Simulation summary

GGA-PBEsol gives Zn substituting for Ni (next to 4 Mn and 8 Ni) in MnPdNi6 (space group P4/mmm) (16.7% Zn) an a of 3.613 Å, a length of lattice vector c of 7.013 Å, an avg. dopant–NN distance (12 neighbors) of 2.513 Å and a volume change per atom of 2.453 %.
DFT-LDA gives a gallium dopant on a silicon site in rhombohedral Ge2SiC (space group R3m) (1 in 7) an a of 3.508 Å, a length of lattice vector c of 18.05 Å, an avg. dopant–NN distance (4 neighbors) of 2.315 Å and a volume change per atom of -0.316 %.
GGA-PBEsol predicts that an arsenic dopant on a germanium site in A15 V3Ge (25% As) has an a of 4.697 Å, an avg. dopant–NN distance (12 neighbors) of 2.614 Å and a volume change per atom of -0.383 %.
GGA-PBEsol gives an aluminum dopant on a silicon site (site 2 of 7) in monoclinic Ge5Si7 (space group Cm) (14.3% Al) an a of 13.16 Å, a lattice parameter b of 3.911 Å, a length of lattice vector c of 11.19 Å, an avg. dopant–NN distance (4 neighbors) of 2.475 Å and a volume change per atom of 2.072 %.
GGA-PBE predicts that a hafnium dopant on a zirconium site in tetragonal ZrSnTe (space group P4/nmm) (1 in 8) has an a of 4.106 Å, a length of lattice vector c of 8.782 Å, an avg. dopant–NN distance (9 neighbors) of 3.083 Å and a volume change per atom of -0.161 %.
PBE+D3(BJ) gives monoclinic ordered SnSe0.75S1.25 (space group Cm) an a of 12.92 Å, a lattice parameter b of 7.466 Å, a length of lattice vector c of 5.900 Å, a ρ of 5.090 g/cm3, an average distance from each atom to its closest neighbor of 2.623 Å and a lattice parameter β (conventional cell) of 90.35 deg.
GGA-PBE gives an antimony dopant on a germanium site (site 2 of 4) in monoclinic Ge4Si3C (space group Pm) (6.25% Sb) an a of 6.605 Å, a lattice parameter b of 3.816 Å, a length of lattice vector c of 6.603 Å, an avg. dopant–NN distance (4 neighbors) of 2.597 Å and a volume change per atom of 1.851 %.
r²SCAN gives β-lithium sulfate (space group P2_1/c) an a of 8.442 Å, a lattice parameter b of 4.945 Å, a length of lattice vector c of 8.213 Å, a ρ of 2.236 g/cm3, an average distance from each atom to its closest neighbor of 1.604 Å and a lattice parameter β (conventional cell) of 107.7 deg. Experiment gives it a = 8.474 Å (diffraction, on the paper's own axes) and a density of 2.22 g/cm³ (monoclinic).
GGA-PBE gives a fluorine dopant on an oxygen site (next to 1 Ir and 2 Ti) in orthorhombic TiIrO4 (space group Pmmm) (1 in 16) an a of 3.108 Å, a lattice parameter b of 6.438 Å, a length of lattice vector c of 6.565 Å, an avg. dopant–NN distance (3 neighbors) of 2.101 Å and a volume change per atom of 0.798 %.
GGA-PBE predicts that cubic calcium fluoride (space group Fm-3m) has an a of 5.511 Å, a ρ of 3.098 g/cm3, an average distance from each atom to its closest neighbor of 2.386 Å and an average distance between Ca and its 8 nearest neighbours of 2.386 Å. Experimentally, CaF2 (Fm-3m) has a = 5.463 Å (fluorite) and a density of 3.19 g/cm³ (298 K, Eu-activated).
r²SCAN gives a germanium dopant on a bismuth site in tetragonal LiBi (space group P4/mmm) (1 in 16) (remark: doubtful: the k-mesh, or the interpolation on it, may be too coarse) an a of 3.320 Å and a length of lattice vector c of 4.211 Å.
GGA-PBEsol gives a tin dopant on a gallium site in orthorhombic CaGa (space group Cmcm) (12.5% Sn) an a of 4.165 Å, a lattice parameter b of 11.36 Å, a length of lattice vector c of 4.340 Å, an avg. dopant–NN distance (2 neighbors) of 2.775 Å and a volume change per atom of 3.540 %.
GGA-PBE gives Li4Br3Cl (space group P1) an a of 9.427 Å, a lattice parameter b of 9.427 Å and a length of lattice vector c of 9.427 Å.
GGA-PBE gives a (010) film of GaAl2As3 (about 12 Å thick ({110} on the underlying cubic axes)) an a of 4.060 Å, a lattice parameter b of 5.734 Å, an average distance from each atom to its closest neighbor of 2.468 Å and a z_max − z_min of the atomic positions of 10.65 Å.
GGA-PBEsol gives a zinc dopant on a gallium site (site 1 of 6) in trigonal Ga6P2As3Sb (space group P3m1) (1 in 18) an a of 3.969 Å, a length of lattice vector c of 19.88 Å, an avg. dopant–NN distance (4 neighbors) of 2.422 Å and a volume change per atom of -0.570 %.
r²SCAN gives I substituting for Se (site 1 of 2) in Zn3SSeTe (space group P3m1) (1 in 6) an a of 4.103 Å, a length of lattice vector c of 20.00 Å, an avg. dopant–NN distance (4 neighbors) of 2.824 Å and a volume change per atom of 3.268 %.